DFT-PBEsol predicts that EuPd2Sn2 (P4/nmm) (+1.5% (100) biaxial strain, out-of-plane dimension fixed) (remark: doubtful) has a density of states within about 0.2 eV of the Fermi level of 1.068 states/eV per atom and a spin polarisation near the Fermi level of 55.84 %.
rev-vdW-DF2 predicts that Mo4Te7S (Cm) (+3% biaxial strain in the (001) plane, other dimensions held) (remark: doubtful) has an energy relative to the unstrained cell of 11.78 meV/atom.
DFT-PBEsol predicts that Cs2SeBr6 (Fm-3m) (+2.4% strain along the [111] axis, no transverse cell relaxation) (remark: without LO-TO splitting) has a highest zone-center phonon frequency of 219 cm⁻¹.
hybrid DFT (HSE06) predicts that Ba2TiRuO6 (Amm2) has a calculated band gap of 0.0 eV.
HSE06@PBE predicts that MgZn5S4Te2 (P3m1) (+3% isotropic strain within the (0001) plane) has a calculated band gap of 1.2 eV.
GFN1-xTB (tight binding) predicts that WSSe (R3m) (-0.75% isotropic strain within the (0001) plane) has an energy relative to the unstrained cell of 1.379 meV/atom and a mean in-plane stress, positive in tension of -1.718 GPa.
rev-vdW-DF2 gives Ge2BiSb3S8 (Cm) a formation energy of -0.3 eV per atom.
DFT-PBE predicts that PdAu2Sn (F-43m) has a formation energy of -0.2 eV per atom.
Experiment gives YVO3 (phase not stated) an ordered moment of 1 μB (for V, C-type phase between 77 and 116 K, noncollinear, neutron scattering). DFT-PBE predicts that YVO3 (P63/mmc) has a density of states within about 0.2 eV of the Fermi level of 0.326 states/eV per atom, a spin polarisation near the Fermi level of 57.84 % and a largest spin moment on one atom of 1.667 μB.
MACE-MPA-0 (machine-learned potential) predicts that Ti2IrCu (P4/mmm) has a formation energy of -0.5 eV per atom.
As measured, unstrained LaAlO3 (Pm-3m) has a volume of 11.08 Å³/atom (diffraction). DFT-PBEsol predicts that cubic LaAlO3 (-2% isotropic strain within the (111) plane) has a volume of 10 Å³ per atom.
DFT-PBE predicts that TiSiC2 (P63mc) (+1% isotropic strain within the (0001) plane) has an energy relative to the unstrained cell of 2.443 meV/atom and a mean in-plane stress, positive in tension of 3.284 GPa.
DFT-PBE predicts that Ba3Zr2SnO9 (P-3m1) (remark: doubtful) has a hole mass (harmonic mean over directions) of 1.232 m_e.
DFT-PBE predicts that InGaPAs (R3m) has a volume of 25 Å³ per atom.
DFT-PBE predicts that CrMnB4 (Pmmm) (remark: not the ground state; doubtful) has a formation energy of -0.3 eV per atom.
DFT-PBEsol gives ordered Hf0.5Zr0.5O2 (I41/a) a formation energy of -3.5 eV per atom.
DFT-PBE gives Ti2MoCN2 (Imm2) a density of states within about 0.2 eV of the Fermi level of 0.419 states/eV per atom.
DFT (r2SCAN) predicts that InGaAl2O6 (R3) (+1% [0001] uniaxial strain) has a volume of 10 Å³ per atom.
PBE+D3(BJ) predicts that BiSbSeTe2 (Cm) (-2.4% [100] uniaxial strain) has a volume of 30 Å³ per atom.
DFT-PBE gives K3Cl2Br (I4/mmm) (+3% [110] uniaxial strain) an energy relative to the unstrained cell of 2.546 meV/atom and a uniaxial stress, positive in tension of 0.784 GPa.
r2SCAN+rVV10 gives WSe3 (P4/ncc) (-1.5% isotropic strain within the (001) plane) a calculated smallest direct gap of 0.531 eV.
HSE06@PBE gives Li2SbNbS6 (R3) a calculated smallest direct gap of 1.077 eV.
DFT-PBEsol gives Ag (R-3m) (+3% [1-100] uniaxial strain) a density of states within about 0.2 eV of the Fermi level of 0.276 states/eV per atom, a mean Fermi velocity of 13.14 10⁵ m/s and a uniaxial stress, positive in tension of 2.811 GPa.
DFT-PBEsol gives CoAg (Pm-3m) a largest spin moment on one atom of 1.655 μB.
DFT (LDA) predicts that Ga2NAs (Cm) (+1% biaxial strain in the (001) plane, other dimensions held) has a calculated band gap of 0.0 eV.
DFT-PBEsol predicts that IrNi3Si4 (Pmc21) (remark: doubtful: it includes the strain energy of another functional's geometry) has a formation energy of -0.6 eV per atom.
PET-OMat-S (machine-learned potential) gives ZrSi2N4 (R3m) (+3.6% biaxial strain in the (0001) plane) a volume of 11 Å³ per atom.
HSE06@PBE predicts that MgZnSi2N4 (Pc) (at 10 GPa) has a calculated smallest direct gap of 5.983 eV.
hybrid DFT (HSE06) predicts that Al2NP (P3m1) has a calculated band gap of 0.2 eV.
optB88-vdW gives YAl2Si2 (P-3m1) a lowest optical phonon at the zone centre (negative if imaginary) of 146.2 cm⁻¹.
mBJ gives InNbO4 (Cmmm) a hole mass (harmonic mean over directions) of 2.241 m_e.
DFT-PBE gives W3GeSi5 (Imm2) (strained +0.75% in shear between [100] and [001]) (remark: doubtful) a density of states within about 0.2 eV of the Fermi level of 0.112 states/eV per atom.